Calculated properties

tetragonal BaCa₂Mg (P4mm); DFT-PBEsol; energy of formation: 0.0 eV per atom
tetragonal CoFeNi₂ (P4/mmm); WC (remark: doubtful: it includes the strain energy of another functional's geometry); energy of formation: -0.1 eV per atom
Ni6SnSb (R-3m), 2 + 2 superlattice; DFT-PBEsol; energy of formation: -0.2 eV per atom
NiSnSb2 (P3m1); MACE-MPA-0 (machine-learned potential); energy of formation: 0.1 eV per atom
HfCuGa (P63/mmc); OFR2; energy of formation: -0.4 eV per atom
rhombohedral CY₅ (R-3m); MACE-MPA-0 (machine-learned potential); energy of formation: -0.1 eV per atom
Hf3Ti3Au2 (Pmma), 2 + 2 superlattice; DFT-r2SCAN; energy of formation: -0.3 eV per atom
orthorhombic FeMn₅ (Cmmm); MACE-MPA-0 (machine-learned potential); energy of formation: 0.0 eV per atom
hexagonal BiClSe (P6₃mc); DFT (LDA); energy of formation: -0.8 eV per atom
tetragonal BMo (I4₁/amd); TM (remark: doubtful: it includes the strain energy of another functional's geometry); energy of formation: -0.6 eV per atom [observed: formation enthalpy -103.9 kJ/mol (powder, 298 K)]
tetragonal AuNiSi₂Zr (I-4m2); DFT-r2SCAN; energy of formation: -0.5 eV per atom
tetragonal Ru₂Y₃Zn (P4/mmm); WC (remark: doubtful: it includes the strain energy of another functional's geometry); energy of formation: -0.3 eV per atom
tetragonal AlCr₅GaMo (P-4m2), (2+2) SL; DFT-PBEsol; energy of formation: -0.1 eV per atom
tetragonal CoFe₂Mn (P4/mmm), (1+1) SL; OFR2; energy of formation: 0.0 eV per atom
Ag3Pt (Pm-3m); DFT (LDA) (remark: doubtful: it includes the strain energy of another functional's geometry); energy of formation: 0.0 eV per atom
SnGeSe4 (P2221), 4 + 4 superlattice; DFT-r2SCAN; energy of formation: -0.3 eV per atom
orthorhombic ordered HfTe₀.₅Se₀.₅ (Pmc2₁); vdW-DF-cx (remark: doubtful: it includes the strain energy of another functional's geometry); energy of formation: -0.8 eV per atom
trigonal CaH₆MgSr (P-3m1), (2+2) SL; DFT-r2SCAN; energy of formation: -0.5 eV per atom
CdSiO3 (Pm-3m); MACE-MPA-0 (machine-learned potential); energy of formation: -1.9 eV per atom [observed: CdSiO3 (monoclinic, P21/c): formation enthalpy -1189 kJ/mol (298 K)]
RuSi2 (P4/mmm); RPA@r2SCAN; energy of formation: -0.3 eV per atom [observed: RuSi2 (phase not stated): formation enthalpy -16 kcal/mol (298 K)]
orthorhombic Ag₆InSn (Cmme), (2+2) SL; DFT-r2SCAN; energy of formation: 0.0 eV per atom
Cu3Au-type Ir₃Zr; MACE-MPA-0 (machine-learned potential); energy of formation: -0.7 eV per atom
cubic Al₃FeLa (Pm-3m); revTPSS (remark: doubtful: it includes the strain energy of another functional's geometry); energy of formation: -0.4 eV per atom
HfZrCuAgSn4 (Pmm2), 1 + 1 superlattice; PET-OMat-S (machine-learned potential); energy of formation: -0.2 eV per atom